Simulation summary

Q: What does DFT-PBEsol give for chalcopyrite cadmium tin arsenide (I-42d) (+2% uniaxial strain along [110])?
A: The ΔE vs. the undeformed cell is 2.237 meV/atom and the longitudinal stress in uniaxial tension (+) or compression (−) is 1.274 GPa.

Q: What does DFT-r2SCAN give for K2NiF4-type cesium tetrachlorocadmate?
A: The calculated band gap Eg is 3.81 eV.
Measurements on Cs2CdCl4 (Ruddlesden-Popper n=1, I4/mmm) find an optical gap of 4.91 eV (nanostructure, 11 nm, diffuse reflectance UV-vis).

Q: What does MS2 give for NaBaBi (F-43m) (remark: doubtful)?
A: The hole conductivity effective mass (directional harmonic mean) is 0.985 m₀.

Q: What does DFT-r2SCAN give for tetragonal manganese aluminum germanide (MnAlGe) (I4mm) (on the lattice of MnAlSi)?
A: The lowest ω_opt(Γ) (< 0 if imaginary) is 263.8 cm-1.

Q: What does DFT-HSE06 give for rhombohedral Hf1 O6 Si1 Sn2 (R3) (-1% biaxial strain in the (0001) plane)?
A: The calculated band gap Eg is 2.76 eV.

Task: estimate the r2SCAN+D3(BJ)-ATM result for tetragonal Y2PtCu intermetallic (P4/mmm).
Answer: DOS within ~0.2 eV of EF 0.609 states/eV per atom, Fermi-surface average of vF 6.185 10⁵ m/s, direction-averaged Drude plasma frequency 5.826 eV, bare in-plane plasma frequency ωp,ab 5.633 eV, bare c-axis plasma frequency ωp,c 6.193 eV and directionally averaged resistivity–mean free path product 9.685 10⁻¹⁶ Ω m²

Task: estimate the DFT-r2SCAN result for tetragonal magnesium gallium tin nitride (MgGa2SnN4) (I-42m).
Answer: static dielectric constant κ 10.1

Task: estimate the DFT-HSE06 result for MgHgS2 (R-3m).
Answer: lattice constant a 3.971 angstrom, lattice parameter c 21.42 angstrom, volumetric mass density 4.921 g/cc and average nearest-neighbor distance 2.387 angstrom

Task: estimate the PET-MAD-S 1.6 (machine-learned potential) result for Ca3SiO (Imma) (-2.4% uniaxial strain along [010]).
Answer: ΔE vs. the undeformed cell 5.013 meV/atom and longitudinal stress in uniaxial tension (+) or compression (−) -3.267 GPa

Q: What does r2SCAN+D3(BJ) give for tetragonal Cu1 Na4 O2 Rb1 Se1 (P4/mmm) (remark: doubtful)?
A: The hole conductivity effective mass (directional harmonic mean) is 1.767 m₀.

Q: What does DFT-r2SCAN give for KLiO2 (P63/mmc)?
A: The cell volume per atom is 12.7 Å³/atom.

Task: estimate the DFT-PBEsol result for tetragonal P2 S1 Zr2 (I4/mmm).
Answer: DOS within ~0.2 eV of EF 0.230 states/eV per atom

Task: estimate the DFT-r2SCAN result for orthorhombic potassium niobate.
Answer: formation enthalpy -2.83 eV per atom
Experiment gives it a formation enthalpy of -1336 kJ/mol, or -2.769 eV/atom (orthorhombic perovskite, powder, 298 K, oxide melt solution calorimetry with thermochemical cycle).

Task: estimate the PBEsol on HSE06 bands + spin-orbit coupling result for trigonal S1 Se1 Zr1 (P3m1) (at 4.5 GPa).
Answer: isotropically averaged electron mobility μe at room temperature 51.40 cm²/Vs, 300 K electron mobility parallel to the basal plane 61.20 cm²/Vs, mobility of electrons parallel to the c axis at room temperature 31.79 cm²/Vs, μp at room temperature (isotropic average) 113.3 cm²/Vs, μh (⊥ c, 300 K) 74.98 cm²/Vs and μh,c (300 K) 189.9 cm²/Vs

Task: estimate the DFT-r2SCAN result for monoclinic osmium ruthenium iron phosphide (OsRuFe2P8) (C2/m) (remark: without LO-TO splitting).
Answer: highest-frequency Γ mode without LO–TO splitting 505 cm-1

Task: estimate the DFT-HSE06 result for orthorhombic lanthanum lutetium sulfide (LaLuS3) (Pnma).
Answer: calculated band gap Eg 3.38 eV

Task: estimate the DFT-r2SCAN result for trigonal Cu2Al3 intermetallic (P-3m1) (remark: without LO-TO splitting).
Answer: highest-frequency Γ mode without LO–TO splitting 360 cm-1

Q: What does DFT-PBEsol give for tetragonal tantalum tetratelluride (TaTe4) (P4/mcc)?
A: The cell volume per atom is 28.7 Å³/atom.
Experimentally, TaTe4 (P4cc) has a volume of 28.89 Å³/atom (diffraction).

Q: What does MS-B86bl give for cubic YNi intermetallic (Pm-3m)?
A: The DOS within ~0.2 eV of EF is 0.677 states/eV per atom, the Fermi-surface average of vF is 6.160 10⁵ m/s, the direction-averaged Drude plasma frequency is 6.030 eV and the directionally averaged resistivity–mean free path product is 8.487 10⁻¹⁶ Ω m².

Task: estimate the PET-MAD-S 1.6 (machine-learned potential) result for hexagonal Ti3Bi intermetallic (P63/mmc).
Answer: cell volume per atom 18.7 Å³/atom

Q: What does DFT-PBEsol give for Mg2CdZnTe4 (P-4m2)?
A: The cell volume per atom is 32.2 Å³/atom.

Task: estimate the DFT-r2SCAN result for trigonal magnesium zinc sulfide (MgZnS2) (P3m1) (+1% uniaxial strain along [1-100]).
Answer: lowest ω_opt(Γ) (< 0 if imaginary) 79.48 cm-1, average lattice thermal conductivity at room temperature 16.75 W/(m·K), κL (⊥ c, 300 K) 18.06 W/(m·K), lattice thermal conductivity κL along c at room temperature 14.15 W/(m·K) and Tr(κL)/3 at room temperature with zero isotopic mass variance 17.50 W/(m·K)

Task: estimate the PET-OMat-S (machine-learned potential) result for cubic NbCoPb intermetallic (F-43m) (on the lattice of NbIrPb).
Answer: lowest ω_opt(Γ) (< 0 if imaginary) 132.2 cm-1

Q: What does DFT-PBEsol give for tetragonal Al4 N1 P3 (P-4m2)?
A: The calculated Eg (direct) is 1.010 eV.

Task: estimate the r2SCAN+D3(BJ) result for monoclinic Mo3 S1 Se4 Te1 (Cm) (-3.6% biaxial strain in the (100) plane, other dimensions held).
Answer: lowest ω_opt(Γ) (< 0 if imaginary) 92.54 cm-1

Q: What does HSEsol+SOC give for cubic LuRu intermetallic (Pm-3m)?
A: The cell volume per atom is 17.8 Å³/atom.
Experimentally, it has a volume of 18.45 Å³/atom (diffraction).

Task: estimate the DFT-PBEsol result for tetragonal Cs1 K1 Mg4 P4 Rb2 (I4mm).
Answer: formation enthalpy -0.65 eV per atom

Task: estimate the MACE-MPA-0 (machine-learned potential) result for YAuNi (Imma) (remark: without LO-TO splitting).
Answer: highest-frequency Γ mode without LO–TO splitting 196 cm-1

Q: What does MACE-MPA-0 (machine-learned potential) give for cubic Pd2LiSn intermetallic (Fm-3m)?
A: The formation enthalpy is -0.66 eV per atom.

Task: estimate the optB88-vdW result for CrC (Fm-3m) (+1.6% biaxial strain in the (110) plane, other dimensions held).
Answer: DOS within ~0.2 eV of EF 0.893 states/eV per atom, Fermi-surface average of vF 2.439 10⁵ m/s, spin polarization around the Fermi energy 57.03 % and largest single-site spin moment (m_max) 1.715 μB

Q: What does DFT-r2SCAN give for hexagonal chromium nitride (Cr3N) (P6322) (-3% biaxial strain in the (0001) plane)?
A: The strain along the (0001) plane normal is 2.910 %.

Q: What does DFT-PBEsol give for monoclinic Cl1 N2 Sr2 (C2/c) (on the lattice of Ba2N2Cl)?
A: The lowest ω_opt(Γ) (< 0 if imaginary) is 47.69 cm-1.